We ran phonons at Γ and the response to a field (r2SCAN) on TlCuS in P4/nmm (temperature: 900, bands: hse06, carriers: electrons, doping: 19) and found that its ε_s (AMSET input) is 42.1 and its effective polar optical phonon energy ħω_po is 20 meV. We ran r2SCAN+D4 on CSe2Ta2 in P-3m1, No. 164 and found that its K_0 is 66 GPa. We ran r²SCAN on CuHg2InS4 in I-42m (temperature: 300) (remark: without scattering by electrons) and found that its maximum directional lattice thermal conductivity at 300 K from the Boltzmann transport equation with r2SCAN is 1.87 W/(m K), its κ_L (avg., isotopically pure, 300 K, r2SCAN-BTE) is 1.56 W/(m K), its lattice thermal conductivity κ_a at 300 K from r2SCAN BTE calculations is 1.87 W/(m K), its phonon thermal conductivity along b at 300 K from r²SCAN Boltzmann transport calculations is 1.87 W/(m K) and its lattice thermal conductivity κ_L in the c direction at 300 K from the phonon BTE with the r2SCAN functional is 0.94 W/(m K). When TiNbMoSb2Te5 in Cm is calculated with r2SCAN+rVV10, the calculated band gap is 0.73 eV. We ran r2SCAN+rVV10 on BiSnTe3 in R-3 and found that its density ρ is 6.60 g/cm³, its energy above the lowest-energy combination of other phases is 41 meV per atom and its atomisation energy per atom is 2.92 eV atom⁻¹. When N3NbRe4 in P-6m2, No. 187 is calculated with r²SCAN, the density ρ is 16.20 g/cm³, the energy above the lowest-energy combination of other phases is 66 meV per atom, the atomisation energy per atom is 6.73 eV atom⁻¹ and the DOS(E_F) is 0.29 per eV per atom. When Be2P2Yb in P-3m1, No. 164 (temperature: 300, grain: 50) is calculated with r2SCAN+rVV10 (remark: without scattering by electrons), the maximum directional lattice thermal conductivity at 300 K from the Boltzmann transport equation with r2SCAN is 23.99 W/(m K), the κ_L (avg., isotopically pure, 300 K, r2SCAN-BTE) is 21.15 W/(m K), the lattice thermal conductivity κ_a at 300 K from r2SCAN BTE calculations is 23.99 W/(m K), the phonon thermal conductivity along b at 300 K from r²SCAN Boltzmann transport calculations is 23.99 W/(m K) and the lattice thermal conductivity κ_L in the c direction at 300 K from the phonon BTE with the r2SCAN functional is 14.84 W/(m K). We ran r²SCAN on OsPtSb2Zr2 in P2_1/m, No. 11 and found that its E_form is -0.63 eV atom⁻¹. When Al4C5Sc2 in R-3m, No. 166 is calculated with r²SCAN, the K_0 is 168 GPa. When AuIrS2 in R-3m, No. 166 (temperature: 300) is calculated with HSE, the phonon thermal conductivity in the direction of highest conductivity at 300 K from HSE06 Boltzmann transport calculations is 55.14 W/(m K), the mean phonon thermal conductivity κ_ph at 300 K for isotopically pure material (Boltzmann transport, HSE06) is 54.74 W/(m K), the HSE06-BTE ratio of four-phonon to total scattering for heat-conducting modes at T = 300 K is 13.0 %, the phonon mean free path at 50% cumulative lattice thermal conductivity at 300 K (BTE, HSE06) is 199.8 nm, the lattice thermal conductivity κ_a at 300 K (Boltzmann transport, HSE06 hybrid functional) is 55.14 W/(m K) and the HSE06-BTE κ_l ∥ b at 300 K is 55.14 W/(m K). When GaMg2Ni in P6_3/mmc, No. 194 is calculated with r²SCAN, the calculated band gap is 0.00 eV. When AlPt2Sc in P6_3/mmc, No. 194 is calculated with r²SCAN, the volume is 16.9 Å³/atom. We ran r2SCAN+rVV10 on AsCdSb in I2_12_12_1, No. 24 and found that its magnetization M is 0.00 Bohr magnetons per atom. When ordered W0.5Mo0.5 in Fd-3m, No. 227 is calculated with r²SCAN, the hyperbolic bandwidth is 0.00 eV, the C* is 1, the L* is 80, the a* is 1, the CIELAB b* is 1 and the smallest principal value of ħω_p is 7.49 eV. We ran Boltzmann equation in r2SCAN on CGaNSi in P3m1, No. 156 (temperature: 300) and found that its isotropic average of the lattice thermal conductivity at 300 K at the r2SCAN level is 199.3 W/(m K), its 300 K lattice thermal conductivity (LTC) in the lowest-κ direction from r2SCAN Boltzmann transport calculations is 172.23 W/(m K), its κ_L anisotropy (max/min) at 300 K from the r²SCAN phonon BTE is 1.24, its average frequency-normalised phonon linewidth at 300 K (Boltzmann transport, r2SCAN) is 0.26 % and its ratio of coherence conductivity κ_c to total lattice thermal conductivity κ_L at 300 K (BTE with the r2SCAN functional) is 0.02 %. We ran r2SCAN with the gap of HSE06, with independent particles on CaMgNaSbTe in P3m1, No. 156 and found that its maximum principal index of refraction at λ = 532 nm is 3.33. When Ag2PdO2 in Immm is calculated with HSE06+D3, the magnetization M is 0.00 Bohr magnetons per atom. When O4PaSm in P4/mmm, No. 123 is calculated with HSE, the volume is 13.2 Å³/atom. We ran r2SCAN with the gap of HSE06, with independent particles on BiInWO6 in Pna21 and found that its 248 nm k value of the film is 0.98 and its film n at 248 nm is 2.84. When LaGaTeO6 in P312 (temperature: 300) is calculated with r²SCAN, the lattice thermal conductivity κ_L in the c direction at 300 K from the phonon BTE with the r2SCAN functional is 6.48 W/(m K). When β-tantalum oxynitride is calculated with r2SCANh, the E_form is -2.20 eV atom⁻¹. We ran r2SCAN+rVV10 on ITe2W in Pmmn, No. 59 and found that its Drude plasma frequency for E ∥ a is 3.30 eV, its plasma frequency along the b axis is 0.59 eV, its plasma frequency for light polarized along c is 5.59 eV and its maximum plasma frequency over all directions is 5.59 eV. In experiments on AlSb (F-43m), the volume is 28.86 Å³/atom (diffraction). We ran r2SCAN+rVV10, at 300 K with vibrations on cubic aluminum antimonide and found that its mean atomic volume at T = 300 K (r²SCAN, lattice vibrations included) is 29.36 Å³/atom. We ran r²SCAN on a (1 1 2)-oriented Mg5SbSi surface in P4/mmm, No. 123 and found that its surface energy σ is 0.41 J/m2. When IrO6Sc3 in R-3, No. 148 is calculated with G0W0 with the Bethe-Salpeter equation (from r2SCAN), the calculated optical bandgap at the G0W0/BSE level is 2.81 eV, the lowest direct excitonic transition energy from G₀W₀ and the Bethe–Salpeter equation is 2.81 eV and the E_b (lowest singlet exciton, G0W0 QP levels) is 1.30 eV. When NaNbO5Si in P2_1/c, No. 14 is calculated with HSE, the calculated smallest valence-to-conduction band separation at the same k-point is 5.02 eV and the calculated E_g (with SOC) is 5.01 eV. When AgCuGeSe3 in Cc, No. 9 is calculated with Meep, on r2SCAN with the gap of HSE06, the wire-grid PER at 365 nm is 17.5 dB and the wire grid polarizer transmission (365 nm) is 71 %. We ran r²SCAN on TiMoC2 in P63/mmc and found that its K_0 is 314 GPa. When Fe2O4Sr in Pnma, No. 62 (gap: HSE06, wavelength: 193, thickness: 500) is calculated with an independent-particle absorption spectrum (r2SCAN+U, shifted to HSE06's gap), the calculated offset of the absorption edge above E_g is 0.33 eV, the n at 193 nm is 1.77 and the birefringence (λ = 193 nm) is 0.286. We ran r²SCAN on a (10-11)-oriented OsRe2Ti2W3 surface in R-3m, No. 166 and found that its workfunction is 3.85 eV. When AgAl2CuS4 in I-42m, No. 121 is calculated with HSE, the volume is 19.9 Å³/atom. We ran r²SCAN on InTe6Y3 in C2/m, No. 12 and found that its E_form is -1.29 eV atom⁻¹.